{"formula": "tungsten telluride WTe2", "case": "sheet, biaxial strain ε_∥ = +0.75%", "xc": "DFT-LDA", "electron effective mass [electron masses]": 0.30}
{"formula": "Ge1 O8 Si2 Zr1", "sg": "I-4m2", "xc": "WC", "electron effective mass [electron masses]": 0.36}
{"formula": "matlockite-type BaFI", "sg": "P4/nmm", "case": "+0.8% uniaxial strain along [100]", "xc": "GGA-PBEsol", "static dielectric constant": 9.9, "expt.": "unstrained BaFI (P4/nmm): static permittivity = 8.8"}
{"formula": "lithium zirconium molybdenum oxide Li2ZrMoO6", "sg": "R3", "xc": "HSE06@PBE", "theoretical smallest direct gap [eV]": 4.549}
{"formula": "GdGa3O6", "sg": "Cm", "xc": "GGA-PBEsol", "density [g/cm³]": 6.347, "mean distance to the nearest neighbour [Å]": 1.902, "lattice constant a [Å]": 12.63, "lattice constant b [Å]": 3.232, "lattice constant c [Å]": 6.032, "β of the conventional cell [°]": 100.6}
{"formula": "C5 Ge1 Si5 Sn1", "sg": "Pm", "xc": "GGA-PBEsol", "formation energy [eV per atom]": 0.23}
{"formula": "Zn2CdPb intermetallic", "sg": "F-43m", "xc": "GGA-PBEsol", "volume [Å³ per atom]": 20.9}
{"formula": "manganese ruthenium arsenide MnRuAs", "sg": "P-62m", "case": "-3% isotropic strain within the (0001) plane", "xc": "GGA-PBE", "remark": "doubtful", "energy relative to the unstrained cell [meV/atom]": 24.69}
{"formula": "LuYO3", "sg": "P3m1", "case": "+1% biaxial strain in the (0001) plane", "xc": "GGA-PBEsol", "remark": "doubtful", "longest distance from Lu to its first shell of neighbours [Å]": 2.180}
{"formula": "zirconium tungsten oxide ZrWO5", "sg": "Amm2", "xc": "PET-OMAD-S (machine-learned potential)", "remark": "without LO-TO splitting", "highest zone-center phonon [cm⁻¹]": 902}
{"formula": "AuAlAsI", "sg": "R3m", "xc": "SevenNet-0 (machine-learned potential)", "formation energy [eV per atom]": -0.28}
{"formula": "Cd1 In2 O6 Si1", "sg": "P-6m2", "xc": "r²SCAN", "volume [Å³ per atom]": 12.8}
{"formula": "A15 Mo3Ga", "xc": "GGA-PBE", "volume [Å³ per atom]": 15.3, "expt.": "volume = 15.06 Å³/atom (40 K, diffraction)"}
{"formula": "AlBAs2", "sg": "Pmm2", "xc": "rev-vdW-DF2", "hole mass (harmonic mean over directions) [m_e]": 0.464}
{"formula": "potassium lithium tantalum oxide KLiTa2O6", "sg": "R3", "xc": "SevenNet-l3i5+D3(BJ) (machine-learned potential)", "volume [Å³ per atom]": 12.4}
{"formula": "Ge1 O8 Si3", "sg": "P312", "case": "P312-ordered, unlike-pair fraction 50%", "xc": "GGA-PBEsol", "formation energy [eV per atom]": -2.57}
{"formula": "GeBi2Se2Te2", "case": "sheet", "xc": "rev-vdW-DF2", "ionization energy [eV]": 5.17}
{"formula": "PdPt2Ni intermetallic", "sg": "Pmmm", "case": "under uniaxial strain of -3.6% in the [010] direction", "xc": "GGA-PBE", "density of states within about 0.2 eV of the Fermi level [states/eV per atom]": 1.536, "mean Fermi velocity [10⁵ m/s]": 2.713, "spin polarisation near the Fermi level [%]": -30.07, "largest spin moment on one atom [μB]": 0.826, "energy relative to the unstrained cell [meV/atom]": 6.438, "uniaxial stress, positive in tension [GPa]": -3.513}
{"formula": "sodium vanadium niobium oxide NaVNbO4", "sg": "C2", "xc": "PBE+U", "formation energy [eV per atom]": -2.49}
{"formula": "Ge1 Ni3 Si2", "sg": "Pm", "case": "under uniaxial strain of +2% in the [001] direction", "xc": "GGA-PBEsol", "volume [Å³ per atom]": 11.8}
{"formula": "Al1 Ga1 In1 Sc1 Se6", "sg": "R3", "xc": "GGA-PBE", "remark": "doubtful", "hole mass (harmonic mean over directions) [m_e]": 0.719}
{"formula": "Hg1 S1 Te1 Zn1", "sg": "R3m", "xc": "MACE-MPA-0 (machine-learned potential)", "volume [Å³ per atom]": 28.3}
{"formula": "HfZrO4", "sg": "Pc", "xc": "GW (G0W0@PBEsol)", "theoretical smallest direct gap [eV]": 5.957}
{"formula": "SnTeO4", "sg": "Cmmm", "xc": "GGA-PBEsol", "volume [Å³ per atom]": 13.3}